Computed values

formula	space group	system	measured	theory	remark	result
amorphous In-Ga-Zn oxide (In:Ga:Zn = 3:2:1)	-	O atom (bonded to 1 In and 2 Ga; 3.72 Å from the defect) at interstitial H (charge +1; as a hydroxyl; nearest metals Ga at 2.4 Å, Ga at 2.7 Å, In at 2.8 Å, Ga at 3.1 Å and Ga at 3.4 Å)	-	DFT-r2SCAN	not checked against measurements; a learned potential made the glass; without the cell's charged background, about 0.2 eV higher per unit of positive charge; with the core hole its sign may differ	initial-state O 1s binding-energy shift (relative to its element's mean in the defect-free film) 0.41 eV; initial-state O 1s binding-energy shift (relative to the same atom without the defect) 0.42 eV
Heusler ScNi$_2$Sn	No. 225	-	a = 6.228 Å (diffraction)	RPBE	-	lattice constant a 6.328 Å
the gas-phase reaction MoOF4 + SiH3OH → MoO(OSiH3)F3 + HF	-	second reactant: a molecular model of a lone silanol, in its smallest model; surface modeled: silica	-	PW6B95-D3(BJ)//ωB97X-D3(BJ)	not checked against measurements	reaction enthalpy at 298 K -5.4 kJ/mol
amorphous In-Ga-Zn oxide (In:Ga:Zn = 1:3:2)	-	Ga atom (bonded to 4 O at 1.82 to 1.86 Å) (the higher in coupling of 2 such), defect-free, quenched sample 2	-	LAK on r2SCAN geometries	such values missed their lab check; a learned potential made the glass; the sign means little, as η is near 1	quadrupole coupling C_Q of ⁷¹Ga 13.2 MHz
amorphous hydrogenated silicon carbonitride (a-SiCN:H) containing 21 at.% hydrogen (Si$_{46}$N$_{32}$C$_{26}$H$_{28}$ model)	-	one HCl molecule	-	r2SCAN on r2SCAN+rVV10 geometries	not checked against measurements; the glass is a bond-switching model; for the intact gas, which may also react with the glass; in some cells counted from a lower form of the glass	solution energy at the lowest site (from the free gas, negative if bound, median over 5 cells) -0.27 eV
interstitial H in amorphous Ga2O3	-	180-atom sample no. 8	-	HSE06 + transition-state theory with r2SCAN prefactors	a learned potential made the glass; the activation energy is too high, to judge by measurements	activation energy of the defect's diffusivity (charge +1, 100 to 400 °C) 1.28 eV; log10 of the diffusivity's Arrhenius prefactor in cm²/s (charge +1, 100 to 400 °C) -1.8
Ru(0001) surface carrying 11.9 adsorbed sulfur atoms per nm², with no termination before adsorption	-	lateral cell area of 0.76 nm²	-	r2SCAN+rVV10	a rebuilt layer, which a real surface needn't reach; from a provisional projection	mean ICOHP of the intact back bonds to Ru before the modification (surface Ru bonded to 1 S of the added atoms) -1.52 eV; mean ICOHP of the intact back bonds to Ru after the modification (surface Ru bonded to 1 S of the added atoms) -1.41 eV
Lu/Ta co-substituted Pca2₁ ZrO$_2$ (Lu on 6.25% of cation sites, Ta on 6.25% of cation sites)	-	fully relaxed, one Zr$_{28}$Lu$_2$Ta$_2$O$_{64}$ SQS, uniform switching through the tetragonal P4_2/nmc structure	-	DFT (LDA)	not checked against measurements	energy of the reversed state relative to the start, with the dopants left in place -2.5 meV per formula unit; spontaneous polarization (half the charge switched along c) 56.4 μC/cm²
the gas-phase dissociative electron attachment e⁻ + Ir(C5Me5)(CO)2 → Ir(C5Me5)(CO)⁻ + CO	-	-	-	B2GP-PLYP-D3(BJ)//ωB97X-D3(BJ)	not checked against measurements	thermochemical threshold energy at 0 K 1.63 eV
cubic zinc-blende ZnO with 25% of the cations substituted by Be	-	fully relaxed, single Zn$_{36}$Be$_{12}$O$_{48}$ SQS	-	DFT-PBEsol	not checked against measurements	energy relative to the wurtzite phase 9.5 meV per formula unit
TiO$_2$ (structure type α-PbO$_2$) with Ge-for-Ti substitution at a level of 2 Ge per 8 f.u.	-	one special quasirandom structure, stress-free	-	r2SCAN+rVV10	this method missed its lab check; these methods wrongly put other TiO2 phases below rutile; the α-PbO2-type cell's phonons weren't tested	energy relative to the rutile phase -32.1 meV per formula unit
loss of SiCl from cyclo[CH(SiCl)CHCHCHCH](a) to give Cp(a) + SiCl(a) on δ-phase Ni$_2$Si (Ni-terminated (100) surface, cell edges b < a < c)	-	-	-	harmonic transition-state theory on RPBE//rev-vdW-DF2	-	log10 of the forward rate constant in s⁻¹ (200 °C) 7.0; log10 of the forward rate constant in s⁻¹ (300 °C) 8.2; log10 of the forward rate constant in s⁻¹ (400 °C) 9.0; log10 of the backward rate constant in s⁻¹ (300 °C, per site at unit coverages) 5.8